r2SCAN+D4+SOC run on Sb2SeTe2 (P21/m), neutral Sb vacancy (next to 1 Se and 5 Te), 40-atom cell, from the pure elements (remark: doubtful: it includes the strain energy of another functional's geometry) finished: E_form = 1.06 eV
DFT (PBEsol) run on Ir6NiGa5, (001) film, about 13 Å thick ({110} on the underlying cubic axes), with In for the outermost Ga finished: mean NN distance = 2.537 Å, out-of-plane distance between the outermost atoms = 11.83 Å, distance from a substituted site to the nearest host atom in the film = 2.729 Å
SevenNet-l3i5 (machine-learned potential) run on SrPtSn3 (Fmm2) finished: B_0 = 65 GPa
TM run on monoclinic Ag1 Ca1 Sr1 (No. 12) finished: D(E) averaged from about 0.2 eV below to about 0.2 eV above E_F = 0.764 states/eV per atom
PET-OMat-S (machine-learned potential) run on GeSi7 (R-3m), Mg substituting for Si (next to 6 Si), 1 in 28 finished: substitution energy E_sub = 0.09 eV
DFT (PBEsol) run on cubic Ba1 Mg4 Sr1 (No. 216) finished: D(E) averaged from about 0.4 eV below to about 0.4 eV above E_F = 0.816 states/eV per atom
r2SCAN meta-GGA run on CaNi4Sn2 (I4/mcm), Ga substituting for Sn, 1 in 8 finished: D(E) averaged from about 0.4 eV below to about 0.4 eV above E_F = 0.661 states/eV per atom
r2SCAN meta-GGA run on monoclinic As1 Ge5 (No. 12) finished: D(E) averaged from about 0.4 eV below to about 0.4 eV above E_F = 0.437 states/eV per atom
PBEsol+DMFT run on cubic Mn1 Pd7 (No. 225) (remark: not the ground state) finished: largest screened d-shell local moment in the paramagnetic phase = 4.167 μ_B, largest instantaneous d-shell moment m_inst = 4.236 μ_B
DFT (PBEsol) run on La3Mn2Sb3O14 (R-3m) finished: highest spin magnetic moment among all atomic sites = 4.419 μ_B
PET-OMAD-S+D3(BJ) (machine-learned potential) run on monoclinic Bi3 Sb4 Sc1 Se6 Te6 (No. 6) finished: formation energy from the elements = -0.39 eV per atom
MS-B86bl run on Ca3Pd2Au (Cmmm), (010) surface, 7.4 Å film finished: E_vac − E_F = 2.83 eV
r2SCAN+D3(BJ)-ATM run on tetragonal Cu4 Y1 (No. 139), (001) surface plane, 4.4 Å film finished: surface energy γ = 1.42 J m⁻²
r2SCAN meta-GGA run on tetragonal Mn4 Nb5 W1 (No. 123), (101) surface plane, 12.0 Å film finished: D(E) averaged from about 0.2 eV below to about 0.2 eV above E_F = 0.579 states/eV per atom, spin polarization near E_F = 2.38 %, highest spin magnetic moment among all atomic sites = 4.138 μ_B
DFT (PBEsol) run on orthorhombic Cd1 Ge1 Li2 S4 (No. 31) finished: calculated bandgap = 2.28 eV [measured: band gap = 3.1 eV (powder, diffuse reflectance)]
r2SCAN meta-GGA run on rhombohedral As2 Au1 Cs5 (No. 166) finished: formation energy from the elements = -0.54 eV per atom
DFT (PBEsol) run on SrPt2Zn4 (P42/mnm) finished: lowest zone-centre optic mode frequency (negative when imaginary) = 50.85 cm^-1
r2SCAN meta-GGA run on monoclinic As1 Ga1 In1 Sb1 (No. 10) finished: D(E) averaged from about 0.4 eV below to about 0.4 eV above E_F = 0.172 states/eV per atom
DFT (PBEsol) run on orthorhombic Ir6 Nb1 Ti5 (No. 71) finished: lowest zone-centre optic mode frequency (negative when imaginary) = 64.10 cm^-1
HSE12 run on trigonal Hf1 Mn1 Sb2 (No. 164), (10-10) surface plane, 3.4 Å film finished: magnetization M = 1.22 μB/atom
HSE06 hybrid DFT run on monoclinic Al1 Au2 Hg1 Sc4 (No. 12) finished: volume = 20.1 Å^3/atom
DFT (PBEsol) run on Al1 P1 S1 Zn1, (11-20)-oriented film, about 13 Å thick (on the ordered crystal's own axes), with Sb for the outermost P finished: E_vac − E_CBM = 4.02 eV
DFT (PBEsol) run on monoclinic Ca2 Mo1 O6 Sc1 (No. 12) finished: D(E) averaged from about 0.4 eV below to about 0.4 eV above E_F = 0.381 states/eV per atom, spin polarization near E_F = 39.04 %, modulus of rigidity (Hill average) = 80.34 GPa, aggregate Young's modulus Y (VRH) = 207.3 GPa, highest spin magnetic moment among all atomic sites = 0.417 μ_B, Hill-averaged Poisson ratio = 0.290
r2SCAN meta-GGA run on monoclinic Ag2 O4 Si1 Zn1 (No. 7), beryllium-on-zinc substitution (Be_Zn), 1 in 4 finished: substitution energy E_sub = -2.45 eV
DFT (PBEsol) run on PdZn7 (Fm-3m), neutral O interstitial, 32-atom cell finished: D(E) averaged from about 0.4 eV below to about 0.4 eV above E_F = 0.247 states/eV per atom
HSEsol run on Ti2RuZn (P4/mmm), Al substituting for Zn, 1 in 8 finished: D(E) averaged from about 0.4 eV below to about 0.4 eV above E_F = 0.306 states/eV per atom
SCAN run on triclinic As2 Nb3 P2 Ta1 (No. 1), molybdenum-on-niobium substitution (Mo_Nb) (next to 2 As and 4 P), 1 in 9 finished: calculated ε(lowest unoccupied) − ε(highest occupied) = 0.000 eV
r2SCAN meta-GGA run on LaRhSiN (P4/nmm), neutral La vacancy, 32-atom cell finished: D(E) averaged from about 0.4 eV below to about 0.4 eV above E_F = 0.322 states/eV per atom
HSE06 hybrid DFT run on tetragonal Cl2 Cs1 Li1 (No. 129), (001) surface plane, 9.4 Å film finished: calculated bandgap = 6.00 eV
PET-OMat-S (machine-learned potential) run on monoclinic Sb2 Ti1 Zr1 (No. 4), (001) surface plane, 11.0 Å film finished: surface energy γ = 1.34 J m⁻²
DFT (PBEsol) run on 1T-silicon ditelluride finished: D(E) averaged from about 0.4 eV below to about 0.4 eV above E_F = 0.468 states/eV per atom
r2SCAN meta-GGA run on Mg3BN3 (P4/mmm), Co substituting for B, 1 in 8 finished: cell length a = 3.084 Å, lattice constant c = 7.892 Å, mean dopant–neighbour distance over the 2 closest atoms = 1.745 Å, relative change in volume per atom = 0.585 %